compound  symmetry  functional  atomic volume [Å³/atom]  lab value
Al₂CaCd₂  I4/mmm, No. 139  r²SCAN  22.4  -
K₄Na₂O₁₁Os₂  P4mm, No. 99  r²SCAN  15.0  -
Ra3Pr2O6  R3  r²SCAN  21.4  -
HgS  Pnma, No. 62  r²SCAN+rVV10  24.4  HgS (F-43m): volume = 25.05 Å³/atom (diffraction)